Simulation summary

When Cs2LaBiTe4 (P2/m) is calculated with PET-OMat-S (machine-learned potential), the average volume per atom is 43 Å³ per atom. When ordered In0.5Ga0.5As0.25P0.75 (P3m1) is calculated with rev-vdW-DF2, the average volume per atom is 24 Å³ per atom. When Al4N2AsSb (Pmm2) is calculated with r2SCAN, the average volume per atom is 17 Å³ per atom. When W3Si5Ge (C2) is calculated with r2SCAN, the average volume per atom is 14 Å³ per atom. When NbRuMo4 (P3m1) is calculated with PET-MAD-S 1.6 (machine-learned potential), the average volume per atom is 16 Å³ per atom. When YNiBi (P63/mmc) is calculated with HSE06, the average volume per atom is 22 Å³ per atom. When SrTiO3 (R-3) is calculated with HSE06, the average volume per atom is 13 Å³ per atom. In experiments on SrTiO3 (Pm-3m), the volume is 11.91 Å³/atom (diffraction). When Rb2AcYSe4 (P2/m) is calculated with SevenNet-l3i5 (machine-learned potential), the average volume per atom is 34 Å³ per atom. We ran GFN1-xTB (tight binding) on Si7C (P-4m2) (-0.8% biaxial strain in the (110) plane) and found that its average volume per atom is 19 Å³ per atom. We ran optPBE-vdW on TeSe2 (R-3m) (+1% axial strain in the [1-100] direction) and found that its average volume per atom is 30 Å³ per atom. When L12 VIr3 is calculated with LDA, the average volume per atom is 13 Å³ per atom. As measured, it has a volume of 13.83 Å³/atom (diffraction). We ran r2SCAN on Sr2Ni2OSe2F2 (I4/mmm) (at a pressure of 12 GPa) and found that its average volume per atom is 14 Å³ per atom. We ran r2SCAN on NiPt5Cu4Ga2 (C2/m) and found that its average volume per atom is 13 Å³ per atom. We ran LDA on ordered Sn0.25Ge0.75S0.5Se0.5 (R3m) and found that its average volume per atom is 21 Å³ per atom. We ran MACE-MPA-0 (machine-learned potential) on Hf2NSe (R3m) and found that its average volume per atom is 15 Å³ per atom. We ran PBEsol on ordered Sn0.75Si0.25O2 (Immm) and found that its average volume per atom is 11 Å³ per atom. We ran LDA on SnO (Pmn21) and found that its average volume per atom is 17 Å³ per atom. In experiments on SnO (P4/nmm), the volume is 17.48 Å³/atom (diffraction). When Co2HfSi2 (I4/mmm) (-3% biaxial strain parallel to (100)) is calculated with PBEsol, the average volume per atom is 13 Å³ per atom. When Co2AlSi2 (P-3m1) is calculated with OFR2, the average volume per atom is 12 Å³ per atom. We ran HSE06 on Au3VSSe3 (R3m) and found that its average volume per atom is 27 Å³ per atom. When Sr2Zn4GaSnGe2 (Amm2) is calculated with PBEsol, the average volume per atom is 21 Å³ per atom. When PbO (Pnma) is calculated with rev-vdW-DF2, the average volume per atom is 19 Å³ per atom. Experimentally, PbO (P4/nmm) has a volume of 19.64 Å³/atom (diffraction). We ran r²SCAN+D3(BJ) on SiBiTe3 (R-3) and found that its average volume per atom is 34 Å³ per atom. We ran LDA on Zn2Pb2AsP2Sb (C2) and found that its average volume per atom is 26 Å³ per atom. When delta-Al3Ni2 (-3% axial strain in the [11-20] direction) is calculated with PBEsol, the average volume per atom is 13 Å³ per atom. We ran PET-OMat-S (machine-learned potential) on LiNbO3-type LiTaO3 (at a pressure of 10 GPa) and found that its average volume per atom is 10 Å³ per atom. In the lab, LiTaO3 (R3c) at ambient pressure shows a volume of 10.57 Å³/atom (293 K, diffraction). When CsCl-type VRu is calculated with PET-OMAD-S (machine-learned potential), the average volume per atom is 13 Å³ per atom. Measurements on VRu (Pm-3m) find a volume of 13.50 Å³/atom (diffraction). When Mg3Zn3GeO8 (C2/m) is calculated with LDA, the average volume per atom is 10 Å³ per atom. When Ti3Pt2Si (P4/mmm) is calculated with r2SCAN, the average volume per atom is 15 Å³ per atom. When VGa (Cmcm) is calculated with CHGNet 0.3.0 (machine-learned potential), the average volume per atom is 14 Å³ per atom. When Ta2Nb4CN2 (C2) is calculated with r2SCAN, the average volume per atom is 14 Å³ per atom. When Mo2Si (I4/mcm) is calculated with r²SCAN+SOC, the average volume per atom is 14 Å³ per atom.